Simulation summary

1. V3GaO6 (R3): HISS (remark: doubtful) computed electronic band gap 3.33 eV
2. ordered Mg0.5Zn0.5S (R3m), -3% biaxial strain in the (0001) plane: TASK computed electronic band gap 4.33 eV
3. ZnMg2O3 (I4/mmm), -2.4% uniaxial strain along [110]: evGW0@PBEsol (remark: doubtful: differences from other cells or methods may come from unequal k-meshes, smearings or other settings) computed electronic band gap 4.91 eV
4. CaCu5-type Pt5Sr, -2.4% biaxial strain in the (10-10) plane: PBEsol computed electronic band gap 0.00 eV
5. NiLaSb2 (P4/nmm), +1% biaxial strain in the (110) plane, other dimensions held: PBEsol computed electronic band gap 0.00 eV
6. Pb4As2ClBr (P2/m): HSE06 computed electronic band gap 0.00 eV
7. CaHfO3 (R-3): LDA computed electronic band gap 4.92 eV
8. ordered Mg0.5Zn0.5O (Cmmm), -0.75% biaxial strain in the (001) plane: HSE06 computed electronic band gap 3.75 eV [observed: Mg0.5Zn0.5O (alloy, P63mc): band gap = 4.5 eV (film)]
9. In2AsN (P4/mmm), at 4 GPa: PBEsol computed electronic band gap 0.00 eV
10. SnCuRuMg (F-43m): HSE06 computed electronic band gap 0.00 eV
11. Al2Cu2NiIrW2 (P-4m2): r²SCAN computed electronic band gap 0.00 eV
12. AgRhRu4 (P-6m2): MS2 computed electronic band gap 0.00 eV
13. Na2K2OSe (P4mm), +0.8% biaxial strain in the (100) plane: HSE06 computed electronic band gap 2.74 eV
14. L12 SnPt3, +1% biaxial strain in the (111) plane: vdW-DF-C09 computed electronic band gap 0.00 eV
15. AgAlO2 (Pna21), +1.5% uniaxial strain along [001]: GW (G0W0 from PBEsol) computed electronic band gap 2.23 eV [observed: unstrained AgAlO2 (orthorhombic β, Pna21): band gap = 2.95 eV]
16. TlAlPAs (R3m), on the lattice of InAlPAs: PBEsol computed electronic band gap 0.19 eV